Computed values

Y2Sc2AlN5 (R3m); LDA (remark: doubtful: it includes the strain energy of another functional's geometry); E_form: -2.19 eV per atom
YNb2Ni2 (I4/mmm); N12; atomic volume: 17.4 Å³ per atom
ZrTiGe (P-62m); PBEsol+DMFT; largest persistent d-electron local moment in the paramagnet: 0.147 μB; largest instantaneous d-electron local moment: 1.636 μB; quasi-particle mass in units of the bare band mass: 1.118
HfPbGe2O8 (C2/m), in the unit cell of HfSnGe2O8; r²SCAN; avg. NN distance rNN: 1.905 Å; mean distance between the lead site and the 6 closest atoms: 2.119 Å
CuScGeS4 (I-4); DD-RSH-CAM; theoretical band-gap energy: 2.96 eV
Ru2C (Pnnm), in the unit cell of Co2C; rMS-RPBEl; electronic DOS in a window of about ±0.2 eV centered on the Fermi energy: 0.795 states/eV per atom
monoclinic HfO2 (P21/c), at 2 GPa; PBEsol (remark: without LO-TO splitting); top zone-centre optical mode: 773 cm^-1 [experiment: HfO2 (P21/c) at ambient pressure: highest zone-centre phonon = 773 cm⁻¹ (Raman scattering)]
Zr2GaP (Cmcm); r²SCAN; atomic volume: 19.0 Å³ per atom
Zn5HgO6 (C2/m); r²SCAN (remark: doubtful: the gap is so narrow that the bands may be inverted); electron effective mass m*: 0.17 m_e
SiWCN (P3m1); PET-OMat-S (machine-learned potential); bulk modulus B0: 239 GPa
Ru3ZrSi2 (P-3m1); PET-OMAD-S (machine-learned potential); S-wave velocity of the polycrystalline material: 3.424 km/s; elastic Debye temperature θD: 475.5 K
AgYScAl (F-43m), in the unit cell of MgYScAl; HSE06; theoretical band-gap energy: 0.00 eV
CsNaMg2P2 (P4mm); r²SCAN; theoretical minimum direct energy gap: 1.621 eV
BaCu2Al3 (P6/mmm); r²SCAN; ρ(300 K): 17.3 micro-ohm cm
CdSc2S4 (P-42m); PBEsol; electron effective mass m*: 0.37 m_e
Ta2Nb4MoW5 (Cm); TM (remark: doubtful: it includes the strain energy of another functional's geometry); E_form: -0.06 eV per atom
Ga4BiSb3 (P-43m); r²SCAN; bulk modulus B0: 51 GPa
Zr3Pb (P63/mmc); r²SCAN+rVV10; E_form: -0.25 eV per atom
NbTa2C2 (R-3m), in the unit cell of NbV2C2; LDA; electronic DOS in a window of about ±0.2 eV centered on the Fermi energy: 0.295 states/eV per atom
PtAl4Ge (P4/mmm); r²SCAN+rVV10; atomic volume: 17.6 Å³ per atom
LiInSe2 (lithium selenoindate) (P-4m2); vdW-DF-C09; atomic volume: 26.0 Å³ per atom
CaNiF6 (R-3), under uniaxial strain of +1.5% in the [1-100] direction; r²SCAN; c-axis lattice parameter: 13.94 Å; mass per unit volume: 3.434 g/cc; avg. NN distance rNN: 1.837 Å; shortest Ni nearest-neighbour distance: 1.772 Å; longest Ni bond length in the first coordination shell: 1.773 Å; average transverse strain: -0.419 %
Cs4RbAgO2Te (P4/mmm); PBEsol; elastic stiffness c44: 5.70 GPa; highest phonon frequency at q = 0 for the cell used in the calculation: 515.5 cm^-1; mixing energy relative to Cs5AgO2Te and Rb5AgO2Te in the P4/mmm structure: 7.052 meV atom⁻¹; ν_VRH: 0.324; longitudinal sound velocity vl (polycrystalline): 2.610 km/s; S-wave velocity of the polycrystalline material: 1.331 km/s
AlB3P2Sb2 (Cmm2); LDA; atomic volume: 16.4 Å³ per atom